First-principles data

Q: What does r²SCAN give for HfPdAl₂ in #63?
A: The V/N is 16.8 Å³/atom.

Q: What does r²SCAN give for SrCo₃B₂ in #191?
A: The V/N is 11.1 Å³/atom.

Task: estimate the r²SCAN result for Ag₂VF₇ in #15.
Answer: V/N 13.9 Å³/atom

Measurements on ZnAu2(CN)4 (C2/c) find a volume of 18.57 Å³/atom (293 K, diffraction).
Q: What does r²SCAN give for delta-ZnAu2(CN)4 in C2/c?
A: The V/N is 18.8 Å³/atom.

Task: estimate the r²SCAN result for CaScPt2 in P4/mmm.
Answer: V/N 19.3 Å³/atom

Task: estimate the r2SCAN+rVV10 result for Ba₂RhAuAs₂ in #187.
Answer: V/N 26.1 Å³/atom

Q: What does r²SCAN give for Sc₄CuGa₃ in #25?
A: The V/N is 19.0 Å³/atom.

Q: What does r²SCAN give for ordered SrZr₀.₂₅Ti₀.₇₅O₃ in #123?
A: The V/N is 12.6 Å³/atom.

Task: estimate the r²SCAN result for Ti₅Ni₂Ge in #140.
Answer: V/N 15.1 Å³/atom

Q: What does r²SCAN give for Rh₅CuZn₂B₂ in #127?
A: The V/N is 12.2 Å³/atom.

Task: estimate the r²SCAN result for SrPd₂Sn₂ in #139.
Answer: V/N 23.9 Å³/atom

Q: What does r2SCAN+rVV10 give for Ac₂CdCl₈ in #12?
A: The V/N is 27.9 Å³/atom.

Q: What does r²SCAN give for NaPuO₂(CO₃) in #194?
A: The V/N is 12.7 Å³/atom.

Task: estimate the r²SCAN result for HfIr₂Al₃ in #26.
Answer: V/N 15.7 Å³/atom

Q: What does r2SCAN+rVV10 give for K₈AuI₃Br₄ in #166?
A: The V/N is 38.0 Å³/atom.

Q: What does r2SCAN+U give for Eu₂VMoO₆ in #2?
A: The V/N is 12.2 Å³/atom.